Calculated properties

DFT (r2SCAN) gives rhombohedral Ti2In6O13 [R-3] an electronic permittivity by r2SCAN of 4.18.

DFT (r2SCAN) predicts that cristobalite-type boron arsenate has an electronic permittivity by r2SCAN of 2.86.

DFT (r2SCAN) gives tetragonal InZn2NaTe4 [I-4] an electronic permittivity by r2SCAN of 7.23.

DFT (r2SCAN) predicts that CuAu-ordered AlGaN2 has an electronic permittivity by r2SCAN of 4.80. Experiment gives Al0.5Ga0.5N (alloy, P63mc) an electronic permittivity of 4.4 (film, in the basal plane, infrared ellipsometry).

DFT (r2SCAN) predicts that rhombohedral AlSmH6 [R-3m] has an electronic permittivity by r2SCAN of 6.15.

DFT (r2SCAN) gives cubic Sc4C3 [I-43d] an electronic permittivity by r2SCAN of 16.50.

DFT (r2SCAN) predicts that orthorhombic InMg2PN4 [Pmn2_1] has an electronic permittivity by r2SCAN of 4.69.

DFT (r2SCAN) predicts that rhombohedral InLa3S6 [R-3] has an electronic permittivity by r2SCAN of 5.74.